Simulation summary

Formula & Space group & Case & Functional & Remark & Result & measured \\
\hline
Rb3TaNb2O9 & Cm & constrained to the K3TaNb2O9 lattice & PBEsol & - & theoretical lowest direct band-gap energy E_dir 2.337 eV & - \\
GeSi2N4 & Cc & -0.8% uniaxial strain along [010] & GFN1-xTB (tight binding) & - & strain energy E_s 0.510 meV per atom; stress along the uniaxial loading direction (positive for tension) -1.879 GPa & - \\
Hf2ZrSe6 & P-3m1 & +2.4% biaxial strain in the (0001) plane & PET-OMat-S+D3(BJ) (machine-learned potential) & - & cell volume per atom 25 Å³ per atom & - \\
W3GeSi5 & Fmm2 & at 5 GPa & PBEsol & doubtful & D(E) averaged from about 0.2 eV below to about 0.2 eV above E_F 0.091 states/eV per atom & - \\
LuF3 & P-3m1 & +2.4% biaxial strain in (0001), no Poisson relaxation & PBE & - & lowest zone-center optical phonon frequency (negative if imaginary) 112.7 1/cm; relative permittivity ε_r (electronic contribution, averaged over directions) 2.336; isotropically averaged refractive index n(λ → ∞) 1.528; double refraction (n_e − n_o) -0.013 & unstrained LuF3 (Pnma): electronic permittivity 2.529 (along a, 295 K, polarized infrared reflectance), refractive index 1.525 (at 589 nm, only one index listed) \\
cubic In2Ge2O7 & - & at 4.5 GPa & revPBE+D3(BJ) & - & theoretical E_g 1.3 eV & In2Ge2O7 (C2/m) at ambient pressure: band gap 4.43 eV \\
Cd2SSe & P-4m2 & +3.6% shear strain between [100] and [001] & PBEsol & without LO-TO splitting & top zone-centre optical mode 253 1/cm & - \\
Au2In & P63/mmc & - & PBEsol & - & density 15.17 g/cm³; average nearest-neighbor distance 2.778 Å; lattice parameter a 4.754 Å; c-axis lattice parameter 5.690 Å; mean first-shell distance ⟨R⟩ for the Au site 3.010 Å & - \\
Tb2Co2Tl & C2/c & - & PBE & - & lattice parameter a 9.830 Å; cell length b 5.456 Å; c-axis lattice parameter 7.889 Å; β angle of the conventional unit cell 105.6 deg & - \\
SnO & - & ultrathin sheet & PBEsol & - & lowest zone-center optical phonon frequency (negative if imaginary) 96.09 1/cm & - \\
In & I41/amd & - & r2SCAN & doubtful & Fermi-surface average of v_F 12.96 10⁵ m/s & - \\
ScSr2TaO6 & Pmm2 & - & PBE & doubtful & orientationally averaged effective hole mass (harmonic average) 1.504 m0 & - \\
TaVO5 & Cmcm & - & r2SCAN & - & cell volume per atom 16 Å³ per atom & TaVO5 (Pnma): volume 16.19 Å³/atom (diffraction) \\
BaHgF4 & R-3m & at 2 GPa & PBE0@PBE & - & theoretical lowest direct band-gap energy E_dir 5.317 eV & - \\
WPtS2Se2 & - & ultrathin sheet & r2SCAN & - & D(E) averaged from about 0.2 eV below to about 0.2 eV above E_F 0.467 states/eV per atom & - \\
Na2Zn2CTe & Pmm2 & - & PBEsol & - & cell volume per atom 21 Å³ per atom & - \\
HfWV2O8 & Pmmm & - & MACE-MPA-0 (machine-learned potential) & - & lowest zone-center optical phonon frequency (negative if imaginary) -148.4 1/cm & - \\
LaSb2As3 & P-6m2 & - & PET-OMAD-S (machine-learned potential) & - & G_H 25.06 GPa; Young's modulus (Voigt–Reuss–Hill average) 66.46 GPa; C11 79.26 GPa; C12 54.09 GPa; C13 49.33 GPa; C33 115.0 GPa & - \\
Ga5P4As & R3m & - & BLYP & - & electron band mass 0.10 m0 & - \\
In3Al3Sb3PAs2 & Cm & at 1.5 GPa & PBE0 & - & theoretical E_g 1.5 eV & - \\
GaBSb2 & P3m1 & - & revPBE & - & ΔH_f 0.3 eV atom⁻¹ & - \\
Tb2Ni3In4Ga5 & Cmcm & - & PBE & - & cell volume per atom 18 Å³ per atom & - \\
InCoO3 & P63/mmc & - & PBEsol & - & magnetic moment 0.3 μ_B/atom & - \\
CaZrO3 & P3m1 & - & rigid-ion Morse (force field) & without LO-TO splitting & top zone-centre optical mode 757 1/cm & - \\